We ran B1WC on AlGaZnS2O2 in C2 (-2% biaxial strain in the (001) plane) and found that its average volume per atom is 15.7 Å³/atom.

We ran TM on NiIrSc2 in Cmmm and found that its average volume per atom is 16.0 Å³/atom.

When ZnHg2SeTe2 in Imm2 (at 6 GPa) is calculated with SG4, the average volume per atom is 27.4 Å³/atom.

We ran MS2 on antiperovskite AlSc3C and found that its average volume per atom is 18.4 Å³/atom.

When AgAuTe2 in C2/m is calculated with r2SCAN+SOC, the average volume per atom is 27.5 Å³/atom.

We ran LAK on TiAl2 in Cmcm and found that its average volume per atom is 16.2 Å³/atom. Experiment gives TiAl2 (Cmmm) a volume of 16.09 Å³/atom (diffraction).

When CsRb3Pt2H4 in Amm2 is calculated with HISS, the average volume per atom is 24.3 Å³/atom.

We ran r2SCAN on LiPt2Ru in P4/mmm and found that its average volume per atom is 14.2 Å³/atom.

When NbSr2O4 in I4/mmm (at 20 GPa) is calculated with HISS, the average volume per atom is 12.9 Å³/atom.

When Cd4ZnS2Se3 in R3m (-1% biaxial strain in the (0001) plane) is calculated with HSE06, the average volume per atom is 26.1 Å³/atom.

When BAl3P3Sb in Pmm2 is calculated with SG4, the average volume per atom is 19.6 Å³/atom.

When cubic double perovskite NbAlSr2O6 is calculated with r2SCAN, the average volume per atom is 11.8 Å³/atom.

When Al2NiAg3La2 in P3m1 is calculated with r2SCAN, the average volume per atom is 21.9 Å³/atom.

We ran LDA on pyrochlore In2Ge2O7 and found that its average volume per atom is 10.3 Å³/atom. As measured, In2Ge2O7 (C2/m) has a volume of 12.54 Å³/atom (diffraction).

We ran r2SCAN on InP and found that its average volume per atom is 25.7 Å³/atom. Experimentally, it has a volume of 25.03 Å³/atom (diffraction).

When YInSc2N4 in P2/m is calculated with SG4, the average volume per atom is 12.3 Å³/atom.